Q: What does PET-OMat-S (machine-learned potential) give for Ru5RhAl6 (space group P4/mmm) (remark: without LO-TO splitting)?
A: The top zone-centre optical mode is 349 cm⁻¹.

Q: What does B3PW91 give for InPOS3 (space group P1) (on the lattice of GaPOS3)?
A: The calculated band-gap energy is 3.9 eV.

Q: What does PBEsol give for TiIrAs (space group P-62m) (remark: without LO-TO splitting)?
A: The top zone-centre optical mode is 284 cm⁻¹.

Task: estimate the PBEsol result for Ca₄BiTe₂Br (space group I4/mmm, tetragonal).
Answer: B0 36 GPa

Q: What does HSE06 give for Pd₃CuGa₂ (space group P4/mmm, tetragonal) (remark: without LO-TO splitting)?
A: The top zone-centre optical mode is 201 cm⁻¹.

Task: estimate the r²SCAN result for Pb₃MoO₆ (space group R3̄, rhombohedral).
Answer: conduction-band effective mass 0.52 mₑ

Q: What does r²SCAN give for Tl3VSe4 (space group I-43m) (+4.5% biaxial strain in the (111) plane)?
A: The volume per atom is 31 Å³ per atom.

Task: estimate the LC-ωPBE result for Al4SiC4 (space group P63mc) (+2.25% uniaxial strain along [11-20], other dimensions held).
Answer: calculated minimum direct band gap 7.515 eV
Experiment gives unstrained Al4SiC4 (hexagonal wurtzite-type Al4SiC4, P63mc) a smallest direct gap of 3.2 eV (phase modulated spectroscopic ellipsometry).

Q: What does r²SCAN give for L12 PtNi₃ (space group Pm3̄m, cubic) (+1% (001) biaxial strain) (remark: without LO-TO splitting)?
A: The top zone-centre optical mode is 251 cm⁻¹.

Q: What does HSE06 give for LiBaAs (space group P4/nmm, tetragonal)?
A: The lattice parameter a is 4.654 angstrom, the cell length c is 7.249 angstrom, the ρ is 4.636 g/cm³ and the mean nearest-neighbour distance is 2.927 angstrom.

Task: estimate the PBEsol result for SrLa₂O₂F₄ (space group I4/mmm, tetragonal).
Answer: lowest ω_opt(Γ) (< 0 if imaginary) -29.84 cm⁻¹, relative permittivity εr (electronic contribution, averaged over directions) 3.493, polarization-averaged long-wavelength refractive index 1.869 and Δn (ne − no) -0.049

Q: What does PBEsol give for MnGaGe (space group P4/nmm, tetragonal) (under uniaxial strain of -2.4% in the [100] direction, other dimensions fixed) (remark: without LO-TO splitting)?
A: The top zone-centre optical mode is 287 cm⁻¹.

Task: estimate the MACE-MPA-0 (machine-learned potential) result for Mg₂RuAl (space group P6₃/mmc, hexagonal) (remark: without LO-TO splitting).
Answer: top zone-centre optical mode 319 cm⁻¹

Task: estimate the BEEF-vdW result for Pb₂NiF₆ (space group P3̄, trigonal).
Answer: elastic stiffness constant C33 64.52 GPa, elastic stiffness constant C44 18.51 GPa, largest local magnetic moment (spin contribution) 1.686 μ_B, Poisson's ratio (Hill) 0.304, longitudinal sound velocity vl (polycrystalline) 3.197 km/s and transverse wave speed cT in a polycrystalline solid 1.698 km/s

Task: estimate the HSE06 result for YInSe₂ (space group R3̄m, rhombohedral).
Answer: calculated minimum direct band gap 2.012 eV

Task: estimate the HSE06 result for Cd₃BeSe₄ (space group R3m, rhombohedral).
Answer: ρ 5.302 g/cm³, mean nearest-neighbour distance 2.496 angstrom, lattice parameter a 4.160 angstrom, cell length c 41.50 angstrom and avg. NN distance at the Be site (4 neighbors) 2.407 angstrom

Q: What does SCAN give for LuAu₂GaS₄ (space group I4̄, tetragonal)?
A: The calculated band-gap energy is 1.0 eV.

Task: estimate the r²SCAN result for LiLa₂CuO₂S₂ (space group P4̄m2, tetragonal) (-0.8% (100) biaxial strain) (remark: without LO-TO splitting).
Answer: top zone-centre optical mode 489 cm⁻¹

Task: estimate the rVV10 result for 1T-VSe2 (space group P-3m1) (-1% uniaxial strain along [0001]).
Answer: volume per atom 21 Å³ per atom

Task: estimate the r²SCAN result for Nb2Ta3 (space group C2/m) (remark: without LO-TO splitting).
Answer: top zone-centre optical mode 179 cm⁻¹

Task: estimate the r2SCAN+SOC result for WIrTiAl (space group F4̄3m, cubic) (using the NbIrTiAl cell parameters).
Answer: density of states within about 0.2 eV of the Fermi energy 0.735 states/eV per atom, largest local magnetic moment (spin contribution) 1.086 μ_B and magnitude of the largest atomic orbital magnetic moment 0.023 μ_B

Task: estimate the HSE06 result for Mo₂Co₃Ni (space group P6̄m2, hexagonal) (remark: doubtful; without LO-TO splitting).
Answer: top zone-centre optical mode 420 cm⁻¹

Q: What does PBEsol give for SrPdSn₃ (space group I4mm, tetragonal)?
A: The electron-phonon resistivity at 300 K is 23 μΩ·cm.

Q: What does PBEsol give for MgPb₂SnS₄ (space group P2/m, monoclinic) (+2.4% uniaxial strain parallel to [100])?
A: The E(ε) − E(0) is 2.491 meV per atom and the uniaxial normal stress (compression negative) is 1.424 GPa.